First-principles data

Crystal; Symmetry; Case; Functional; Result; experiment
TaWMo4; P-3m1, no. 164; -; optB88-vdW; DOS within ~0.2 eV of EF 0.492 states/eV per atom; -
rock-salt ZrN; Fm-3m, no. 225; under biaxial strain of +1.6% in the (110) plane; DFT-r2SCAN; "DOS within ~0.2 eV of EF 0.328 states/eV per atom; average Fermi velocity 10.18 10⁵ m/s; intraband plasma frequency ωp (isotropic average) 8.651 eV; directionally averaged resistivity–mean free path product 6.991 10⁻¹⁶ Ω m²; energy relative to the unstrained structure 9.136 meV per atom; average of the two in-plane principal stresses (tension taken as positive) 7.471 GPa"; ZrN (Fm-3m): plasma energy 7.66 eV (film, 295 K, Drude-Lorentz fit to published optical spectra)
NbVW; P-3m1, no. 164; +3.6% [0001]/[1-100] shear strain; BEEF-vdW; "DOS within ~0.2 eV of EF 1.151 states/eV per atom; energy relative to the unstrained structure 3.306 meV per atom; shear stress σs 2.085 GPa"; -
δ-Pd2Al3; P-3m1; -; DFT-PBEsol; DOS within ~0.2 eV of EF 0.231 states/eV per atom; -
LuNi; Pm-3m, no. 221; -; vdW-DF2; "DOS within ~0.2 eV of EF 0.681 states/eV per atom; average Fermi velocity 6.284 10⁵ m/s; intraband plasma frequency ωp (isotropic average) 6.121 eV; directionally averaged resistivity–mean free path product 8.341 10⁻¹⁶ Ω m²"; -
Mg6RhAg; I4/mmm; -; DFT-PBEsol; "DOS within ~0.2 eV of EF 0.338 states/eV per atom; G_Hill 31.82 GPa; aggregate Young's modulus Y (VRH) 79.88 GPa; c11 105.0 GPa; c12 26.75 GPa; c13 43.64 GPa"; -
Sn4SiGe3; Pmm2; +2.25% shear strain between [001] and [100]; DFT-r2SCAN; "DOS within ~0.2 eV of EF 0.069 states/eV per atom; energy relative to the unstrained structure 1.726 meV per atom; shear stress σs 0.868 GPa"; -
Ti3Mn; Immm, no. 71; at 1.5 GPa; DFT-r2SCAN; "DOS within ~0.2 eV of EF 0.714 states/eV per atom; average Fermi velocity 3.091 10⁵ m/s"; -
ZrNb2Te6; P-31m; on the lattice of ZrTi2Te6; r²SCAN+rVV10; DOS within ~0.2 eV of EF 0.670 states/eV per atom; -
TiAl2; Cmmm, no. 65; under biaxial strain of -3% in the (100) plane; DFT-PBEsol; "DOS within ~0.2 eV of EF 0.462 states/eV per atom; energy relative to the unstrained structure 21.98 meV per atom; average of the two in-plane principal stresses (tension taken as positive) -7.934 GPa"; -
LaLiAuAg; R3m, no. 160; -; DFT-HSE06; "DOS within ~0.2 eV of EF 0.730 states/eV per atom; average Fermi velocity 3.252 10⁵ m/s"; -
CaRu2As2; I4/mmm; -; DFT-PBEsol; "DOS within ~0.2 eV of EF 0.301 states/eV per atom; intraband plasma frequency ωp (isotropic average) 3.832 eV; in-plane Drude plasma frequency 3.404 eV; Drude plasma energy ħω_p along the c axis 4.569 eV; directionally averaged resistivity–mean free path product 19.68 10⁻¹⁶ Ω m²; basal-plane resistivity scaling figure of merit (ρ0λ) 24.30 10⁻¹⁶ Ω m²"; -
ScZrCu2; P4mm, no. 99; -; r²SCAN+SOC; "DOS within ~0.2 eV of EF 0.863 states/eV per atom; average Fermi velocity 2.802 10⁵ m/s"; -
CoNiGe4; R-3m, no. 166; at 5 GPa; DFT-HSE06; DOS within ~0.2 eV of EF 0.181 states/eV per atom; -
Ga3BN3As; P3m1; -; DFT-r2SCAN; DOS within ~0.2 eV of EF 0.110 states/eV per atom; -
ZrAl3; Pm-3m, no. 221; at 12 GPa; DFT (LDA); "DOS within ~0.2 eV of EF 0.403 states/eV per atom; average Fermi velocity 7.859 10⁵ m/s"; -
AgCuZn2; I-4m2, no. 119; -; DFT (LDA); "DOS within ~0.2 eV of EF 0.226 states/eV per atom; average Fermi velocity 12.27 10⁵ m/s"; -
SrCa2LaRu; P4/mmm, no. 123; -; DFT-HSE06; DOS within ~0.2 eV of EF 0.742 states/eV per atom; -
CaPdCuGe2; I-4m2, no. 119; -; DFT (LDA); DOS within ~0.2 eV of EF 0.447 states/eV per atom; -
YAg3P; P4mm, no. 99; -; rSCAN; DOS within ~0.2 eV of EF 0.352 states/eV per atom; -
gray As; -; -3% [11-20] uniaxial strain, lateral dimensions fixed; HISS; DOS within ~0.2 eV of EF 0.053 states/eV per atom; -
LaIr2Ga2; I4/mmm, no. 139; -; vdW-DF3-opt2; DOS within ~0.2 eV of EF 0.462 states/eV per atom; -
SrAg2GaGe; I4mm, no. 107; -; MS0; DOS within ~0.2 eV of EF 0.388 states/eV per atom; -
WAlO4; Cmmm, no. 65; uniaxial [001] strain of -4.5%; DFT-PBEsol; "DOS within ~0.2 eV of EF 0.195 states/eV per atom; energy relative to the unstrained structure 27.15 meV per atom; uniaxial stress (tension positive) -20.49 GPa"; -
B2 RuAl; Pm-3m, no. 221; under biaxial strain of -1% in the (110) plane; DFT-r2SCAN; "DOS within ~0.2 eV of EF 0.745 states/eV per atom; average Fermi velocity 5.880 10⁵ m/s; intraband plasma frequency ωp (isotropic average) 8.062 eV; directionally averaged resistivity–mean free path product 5.570 10⁻¹⁶ Ω m²; energy relative to the unstrained structure 3.609 meV per atom; average of the two in-plane principal stresses (tension taken as positive) -4.503 GPa"; -
Sn2GeSi2; R-3m; -; MS2; DOS within ~0.2 eV of EF 0.110 states/eV per atom; -
La2PtGa; Amm2, no. 38; -; vdW-DF-cx; "DOS within ~0.2 eV of EF 1.082 states/eV per atom; average Fermi velocity 2.464 10⁵ m/s"; -
Mo2N; Pnnm, no. 58; -; DFT-r2SCAN; "DOS within ~0.2 eV of EF 0.610 states/eV per atom; intraband plasma frequency ωp (isotropic average) 5.500 eV; directionally averaged resistivity–mean free path product 8.360 10⁻¹⁶ Ω m²"; -
Sn7Sb; I-42m, no. 121; keeping the Sn7Ge lattice; DFT-r2SCAN; DOS within ~0.2 eV of EF 0.413 states/eV per atom; -
ScPdAuSn; F-43m, no. 216; -; DFT (LDA); "DOS within ~0.2 eV of EF 0.409 states/eV per atom; average Fermi velocity 6.487 10⁵ m/s"; -
BiTe; Fm-3m, no. 225; -; BEEF-vdW; "DOS within ~0.2 eV of EF 0.871 states/eV per atom; average Fermi velocity 10.86 10⁵ m/s"; -
GeSi3C6; Cm, no. 8; at 15 GPa; HSEsol; DOS within ~0.2 eV of EF 0.105 states/eV per atom; -